DFT results

Within HISS+SOC, Ba₂SrNSb (P4/mmm) is found to have a theoretical min. direct gap of 0.589 eV and a harmonic average of the effective mass of holes over crystal directions of 0.279 m_e.

Rb2AgAsF6 (Fm-3m) (on the lattice of Rb2NaAsF6) was studied in PBEsol, where its total (electronic + ionic) dielectric constant equals 11.2.

Within PBEsol, SrTiPt2Ga (I-4m2) (-1.5% biaxial strain in the (001) plane, other dimensions held) (remark: without LO-TO splitting) is found to have a highest-frequency Γ mode without LO–TO splitting of 259 1/cm.

Within r2SCAN, CeSnO4 (P4/nmm) (2 + 2 superlattice) is found to have a harmonic average of the effective mass of holes over crystal directions of 1.350 m_e.

Within PBEsol, Al₂B₃N₅ (I4̄m2) (P = 10 GPa) (remark: without LO-TO splitting) is found to have a highest-frequency Γ mode without LO–TO splitting of 1152 1/cm.

Within r²SCAN+rVV10, Hf3PtS3Se5 (P3m1) (+2% biaxial strain in the (0001) plane) is found to have a volume per atom of 23.8 Å3/atom.

TiMoWAl intermetallic (P4mm) was studied in BEEF-vdW, where its frequency of the lowest Γ-point optical mode (negative values denote imaginary frequencies) equals 173.8 1/cm.

ordered In₀.₅Al₁.₅NP (P3m1) was studied in PET-OMat-S (machine-learned potential), where its bulk modulus B equals 96 GPa.

hcp Fe (P6₃/mmc) (-0.75% biaxial strain parallel to (112̄0)) was studied in PBEsol (remark: without LO-TO splitting), where its highest-frequency Γ mode without LO–TO splitting equals 355 1/cm.

NbMoSeTe₃ (P3m1) was studied in HSE06, where its N(E) within ~0.2 eV of EF equals 0.136 states/eV per atom, its spin polarization near EF equals -60.58 % and its maximum local spin moment equals 0.602 μB.

ordered CuIn₀.₅Al₀.₅Te₂ (I4̄) was studied in HSE12, where its electron effective mass equals 0.14 m_e.

GaAl2N3 (Imm2) was studied in PBEsol, where its frequency of the lowest Γ-point optical mode (negative values denote imaginary frequencies) equals 211.1 1/cm, its relative permittivity εr (electronic contribution, averaged over directions) equals 4.986 and its long-wavelength index of refraction (isotropic average) equals 2.233. Experimentally, GaAl2N3 (alloy, P63mc) has a refractive index of 2.211 (film, along c, prism coupling at 632.8 nm).

Ti₂Al₃ intermetallic (P4/m) was studied in PBEsol+DMFT, where its largest screened d-shell local moment in the paramagnetic phase equals 0.189 μB, its largest instantaneous d-shell magnetic moment equals 1.652 μB and its quasiparticle mass enhancement factor m*/mb equals 1.190.

SnAgSb (P4/nmm) was studied in HSE06, where its formation energy equals 0.09 eV atom⁻¹.

TlLiCu2Br4 (I222) was studied in r2SCAN, where its frequency of the lowest Γ-point optical mode (negative values denote imaginary frequencies) equals 24.93 1/cm.

Within r2SCAN, the platinum nickel oxide PtNi₃O₆ (R3) (remark: without LO-TO splitting) is found to have a highest-frequency Γ mode without LO–TO splitting of 631 1/cm.

Within HSE06, ordered HgSe₀.₈Te₀.₂ (R3m) is found to have a theoretical energy band gap of 0.00 eV.

Within SevenNet-0 (machine-learned potential), RbO₂Cl (Cmcm) (+1% biaxial strain in (001), no Poisson relaxation) (remark: doubtful: it relaxed to a cell whose proportions differ from the given one's by over 8%) is found to have an E_strained − E_unstrained of 0.422 meV per atom and an average in-plane normal stress (+ tensile, − compressive) of 0.299 GPa.

Within r²SCAN+SOC, MgZn3S2Se2 (R3m) (remark: doubtful: it includes the strain energy of another functional's geometry) is found to have a formation energy of -0.83 eV atom⁻¹.

Within HSE06, ordered Cs₀.₅Rb₀.₅AuIF₂ (Cm) is found to have a theoretical energy band gap of 1.74 eV.

ilmenite-type ZnGeO3 (R-3) (+1.2% biaxial strain in the (0001) plane) was studied in DSH, where its theoretical min. direct gap equals 5.611 eV.

the cesium potassium gold fluoride Cs₂KAuF₆ (Fm3̄m) (cell parameters taken from Cs₂KCuF₆) was studied in SCAN (remark: doubtful: a missing or small moment may come from starting with too little spin, or none), where its theoretical energy band gap equals 0.00 eV.

LaHgHfBi₃ intermetallic (P2₁/m) was studied in MACE-MPA-0 (machine-learned potential), where its formation energy equals -0.38 eV atom⁻¹.

Within r²SCAN+D3(BJ), ordered In₀.₂₅Al₀.₇₅Sb₀.₅As₀.₅ (R3m) is found to have a volume per atom of 27.1 Å3/atom.